According to r²SCAN, a neutral Cd interstitial in CdSn3Zn2O6 (space group Pm) (24-atom cell) has a calculated width of the largest electronic gap close to E$_{F}$ of 0.418 eV and a calculated energy of the lowest unoccupied state relative to the highest occupied state of 0.418 eV.
At the revM06 level, a copper dopant on a silver site in AgAlS$_{2}$ (silver aluminium sulfide) (space group R$\bar{3}$m) (doped with 7.69% copper) shows a calculated width of the largest electronic gap close to E$_{F}$ of 4.526 eV and a calculated energy of the lowest unoccupied state relative to the highest occupied state of 4.526 eV. Experiment gives undoped AgAlS2 (I-42d) a band gap of 3.13 eV (single crystal, room-temperature gap).